Simulation summary

Compound & Symmetry & System & Theory & Remark & Result & experimental value \\
\hline
ZnLaGe$_3$ & I$\bar{4}$m2, no. 119 & - & MACE-MPA-0 (machine-learned potential) & doubtful: it relaxed to a cell whose proportions differ from the given one's by over 8% & atomic volume 21.6 Å^3/atom & - \\
CSi$_3$Ge$_4$ & R3m, no. 160 & - & r2SCAN & - & density of states within about 0.2 eV of the Fermi energy 0.051 states/eV per atom & - \\
TaSi$_2$C$_3$ & P3m1, no. 156 & ε = +2% along [0001], all other strain components zero & r2SCAN & without LO-TO splitting & highest-frequency Γ mode without LO–TO splitting 764 cm-1 & - \\
AlV$_5$ & Cmmm, no. 65 & pressure: 5 GPa & PBEsol & - & min. optical phonon freq. at Γ (imag. as negative) 150.4 cm-1 & - \\
SrRuFeB2 & I-4m2 & - & LDA & - & magnetization M 0.24 μB per atom & - \\
cubic FeBaO$_3$ & - & pressure: 6 GPa & WC & - & magnetization M 0.70 μB per atom & FeBaO3 (cubic perovskite, Pm-3m) at ambient pressure: saturation moment per atom = 0.7 μB (powder, in a saturating field, magnetisation) \\
Ti5Ru & P4/mmm & - & r2SCAN & - & atomic volume 16.3 Å^3/atom & - \\
Y$_2$Ge$_2$O$_7$ & C2/m, no. 12 & biaxial ε$_∥$ = +2%, (001) plane & PBEsol+SOC & without LO-TO splitting & highest-frequency Γ mode without LO–TO splitting 912 cm-1 & - \\